Calculated properties

* rhombohedral CrNaSe2 (#166): r2SCAN+rVV10 volume per atom 20.4 A^3/atom [observed: volume = 20.34 Å³/atom (4 K, diffraction)]
* trigonal Cl6Mg2Pb (#162): HSEsol volume per atom 24.6 A^3/atom
* LuNbN2 (P63/mmc): r2SCAN meta-GGA volume per atom 11.7 A^3/atom
* rhombohedral CsPt2S3 (#166): DFT (PBE) volume per atom 26.9 A^3/atom
* trigonal AuLuTe2 (#156): r2SCAN+rVV10 volume per atom 30.6 A^3/atom
* tetragonal TlY (#123), nonmagnetic calculation: r2SCAN meta-GGA volume per atom 26.9 A^3/atom [observed: TlY (Pm-3m): volume = 26.39 Å³/atom (diffraction)]
* orthorhombic AgK3O2 (#72): r2SCAN meta-GGA volume per atom 20.4 A^3/atom [observed: AgK3O2 (P212121): volume = 21.24 Å³/atom (diffraction)]
* Mg4Pd5 (I4/mmm): r2SCAN meta-GGA volume per atom 15.5 A^3/atom
* Cs2NaGaAs2 (Ibam): DFT (PBE) volume per atom 33.0 A^3/atom
* monoclinic Cr2KO4 (#11): r2SCAN meta-GGA volume per atom 13.2 A^3/atom
* orthorhombic N2ZnZr (#33): r2SCAN meta-GGA volume per atom 13.6 A^3/atom
* monoclinic Na2O8Sb2Ti (#12): r2SCAN+rVV10 volume per atom 13.0 A^3/atom
* orthorhombic FeH4Sc (#63): r2SCAN meta-GGA volume per atom 7.1 A^3/atom
* USbO5 (Pmma): DFT (PBE) volume per atom 14.4 A^3/atom
* triclinic Cl3I4P (#2): r2SCAN+D4 volume per atom 40.0 A^3/atom
* orthorhombic Ge2I6Pt (#43): r2SCAN+rVV10 volume per atom 44.3 A^3/atom
* orthorhombic EuMg (#63): DFT (PBE) volume per atom 32.3 A^3/atom
* cubic F3Mg3N (#221): r2SCAN meta-GGA volume per atom 10.6 A^3/atom [observed: volume = 10.71 Å³/atom (diffraction)]
* tetragonal AlAsCa2MnO3 (#129): r2SCAN meta-GGA volume per atom 13.7 A^3/atom
* chalcopyrite GaInP2 (#122): r2SCAN+rVV10 volume per atom 22.6 A^3/atom
* monoclinic Ag2STe (#14): DFT (PBE) volume per atom 25.1 A^3/atom
* rhombohedral F6TiZn (#148): r2SCAN+U volume per atom 12.9 A^3/atom
* rhombohedral CLiNO (#160): r2SCAN meta-GGA volume per atom 10.8 A^3/atom
* TlAgTe2 (P4/nmm): r2SCAN+rVV10 volume per atom 29.4 A^3/atom [observed: TlAgTe2 (I-4m2): volume = 29.23 Å³/atom (diffraction)]
* Rb2NaGdF6 (Fm-3m): DFT (PBE) volume per atom 18.8 A^3/atom
* cubic Cl6Rb2Th (#225): r2SCAN+rVV10 volume per atom 31.5 A^3/atom
* KFeCr2O8 (C2/m): r2SCAN+U volume per atom 15.2 A^3/atom
* rhombohedral O3PbSr (#148): r2SCAN meta-GGA volume per atom 15.9 A^3/atom [observed: O3PbSr (Pnma): volume = 14.54 Å³/atom (diffraction)]
* monoclinic BaBr6Ca2 (#14): r2SCAN+rVV10 volume per atom 34.2 A^3/atom
* Ba5SrO2(CO4)2 (P1): r2SCAN meta-GGA volume per atom 15.2 A^3/atom
* orthorhombic AsFeHf (#62): r2SCAN meta-GGA volume per atom 15.5 A^3/atom
* tetragonal KLiPt (#129): r2SCAN meta-GGA volume per atom 23.4 A^3/atom